Q: What does DFT (r2SCAN) give for FeSbSe (No. 14) (remark: without LO-TO splitting)?
A: The ω$_{max}$(Γ) is 321 cm^-1.

Task: estimate the r2SCAN+rVV10 result for Ca$_2$Sb (No. 139) (remark: without LO-TO splitting).
Answer: ω$_{max}$(Γ) 230 cm^-1

Q: What does r2SCAN+rVV10 give for CsYHgSe3 (Cmcm) (remark: without LO-TO splitting)?
A: The ω$_{max}$(Γ) is 207 cm^-1.

Task: estimate the r2SCAN+rVV10 result for BaAl$_2$Te$_4$ (No. 97) (remark: without LO-TO splitting).
Answer: ω$_{max}$(Γ) 353 cm^-1

Q: What does r2SCAN+U give for Na$_2$NiVF$_7$ (No. 74) (remark: has imaginary modes; without LO-TO splitting)?
A: The ω$_{max}$(Γ) is 586 cm^-1.

Q: What does r2SCAN+rVV10 give for MgCl$_2$·H$_2$O (No. 62) (remark: without LO-TO splitting)?
A: The ω$_{max}$(Γ) is 3659 cm^-1.

Task: estimate the DFT (r2SCAN) result for ordered Cd$_{0.5}$Zn$_{0.5}$Se$_{0.5}$S$_{0.5}$ (No. 156) (remark: without LO-TO splitting).
Answer: ω$_{max}$(Γ) 297 cm^-1

Q: What does DFT (r2SCAN) give for Ca$_2$MgS$_3$ (No. 71) (remark: without LO-TO splitting)?
A: The ω$_{max}$(Γ) is 283 cm^-1.

Q: What does DFT (r2SCAN) give for ZnSn(BO$_3$)$_2$ (No. 148) (remark: without LO-TO splitting)?
A: The ω$_{max}$(Γ) is 1242 cm^-1.

Q: What does DFT (r2SCAN) give for Ba$_3$ZnSb$_2$O$_9$ (No. 164) (remark: without LO-TO splitting)?
A: The ω$_{max}$(Γ) is 726 cm^-1.

Q: What does r2SCAN+U give for KTl$_2$MoF$_6$ (No. 225) (remark: has imaginary modes; without LO-TO splitting)?
A: The ω$_{max}$(Γ) is 545 cm^-1.

Q: What does DFT (r2SCAN) give for SrSnO3 (P4/mbm) (remark: has imaginary modes; without LO-TO splitting)?
A: The ω$_{max}$(Γ) is 752 cm^-1.

Task: estimate the r2SCAN+rVV10 result for lead oxalate (PbC$_2$O$_4$) (No. 2) (remark: without LO-TO splitting).
Answer: ω$_{max}$(Γ) 1614 cm^-1

Task: estimate the DFT (r2SCAN) result for MgSiAsP (Cc) (remark: without LO-TO splitting).
Answer: ω$_{max}$(Γ) 470 cm^-1

Task: estimate the r2SCAN+rVV10 result for ordered HgTe$_{0.25}$S$_{0.75}$ (No. 31) (remark: without LO-TO splitting).
Answer: ω$_{max}$(Γ) 274 cm^-1

Q: What does r2SCAN+rVV10 give for Hf$_3$Te$_2$ (No. 139) (remark: without LO-TO splitting)?
A: The ω$_{max}$(Γ) is 173 cm^-1.

Q: What does DFT (r2SCAN) give for KH3PO3F (P21/c) (remark: without LO-TO splitting)?
A: The ω$_{max}$(Γ) is 2816 cm^-1.

Task: estimate the r2SCAN+rVV10 result for Eu4OCl6 (P63mc) (remark: without LO-TO splitting).
Answer: ω$_{max}$(Γ) 380 cm^-1

Q: What does r2SCAN+rVV10 give for selenium disulfide (SeS$_2$) (No. 5) (remark: without LO-TO splitting)?
A: The ω$_{max}$(Γ) is 460 cm^-1.

When InS (Pnnm) is measured, the highest zone-centre phonon is 317.6 cm⁻¹ (single crystal, 300 K, Raman scattering).
Task: estimate the r2SCAN+rVV10 result for indium monosulfide (InS) (No. 160) (remark: without LO-TO splitting).
Answer: ω$_{max}$(Γ) 267 cm^-1

Task: estimate the r2SCAN+rVV10 result for sodium magnesium uranium telluride (Na3Mg2UTe6) (C2/m) (remark: without LO-TO splitting).
Answer: ω$_{max}$(Γ) 206 cm^-1

Task: estimate the DFT (r2SCAN) result for K$_2$P$_2$O$_5$F$_2$ (No. 15) (remark: without LO-TO splitting).
Answer: ω$_{max}$(Γ) 1286 cm^-1

Q: What does r2SCAN+rVV10 give for SbOF (Pbca) (remark: without LO-TO splitting)?
A: The ω$_{max}$(Γ) is 723 cm^-1.

Task: estimate the DFT (r2SCAN) result for tau-boride Ti$_3$Co$_{20}$B$_6$ (remark: without LO-TO splitting).
Answer: ω$_{max}$(Γ) 582 cm^-1